DFT results

crystal; space group; case; functional; remark; result; measured
In2GaP3; Imm2, no. 44; -1.6% uniaxial strain parallel to [010]; DFT-PBE; -; average electron effective mass 0.08 m0; -
MgAl2CGe; P3m1, no. 156; pressure: 1.5 GPa; BLYP; -; calculated energy band gap 0.00 eV; -
sodium ferrite (NaFeO2); C2/m, no. 12; -; SCAN; -; magnetic moment 0.00 Bohr magnetons per atom; NaFeO2 (R-3m): saturation moment per atom 1.25 μB (in a saturating field, pulsed-field magnetization to 25 T)
ScTa; P4/mmm; -; DFT-PBEsol; -; DOS within ~0.2 eV of E_F 1.299 states/eV per atom; -
Hf3GeO8; Pmm2, no. 25; -; HSE06@PBE; -; calculated energy band gap 3.64 eV; -
sodium lanthanum titanate (NaLaTi2O6); I-42m, no. 121; -; DFT-PBEsol; -; "softest optical mode frequency at q = 0 (negative if unstable) -63.69 cm⁻¹; mean clamped-ion dielectric constant 6.612; directionally averaged long-wavelength refractive index 2.571; refractive index difference n_e − n_o 0.023"; -
PbSi4C5; P3m1; -; GFN1-xTB (tight binding); without LO-TO splitting; top zone-centre optical mode 867 cm⁻¹; -
Hg2ZnS3; P3m1, no. 156; at the lattice parameters of Cd2ZnS3; DFT-PBE; -; softest optical mode frequency at q = 0 (negative if unstable) 19.92 cm⁻¹; -
Sr2PbTiO6; P4mm; -0.5% uniaxial strain along [100]; DFT-PBEsol; -; average electron effective mass 0.31 m0; -
CoZnO2; P3m1, no. 156; -; DFT-PBEsol; -; largest single-site spin moment (m_max) 2.507 Bohr magnetons; -
Co2HfSi2; I4/mmm, no. 139; +1.6% biaxial strain parallel to (001); DFT-PBEsol; -; "DOS within ~0.2 eV of E_F 0.589 states/eV per atom; E(ε) − E(0) 7.193 meV atom⁻¹; half-trace of the in-plane stress tensor (compression negative) 5.019 GPa"; -
SiSb2; Pa-3, no. 205; -; DFT-PBE; -; DOS within ~0.4 eV of E_F 0.413 states/eV per atom; -